Simulation summary

HSE06@PBE run on fluorite CdF₂ (space group Fm3̄m), +0.8% isotropic strain within the (001) plane finished: computed lowest direct band-gap energy E_dir = 5.583 eV [expt.: unstrained CdF2 (Fm-3m): smallest direct gap = 8.4 eV]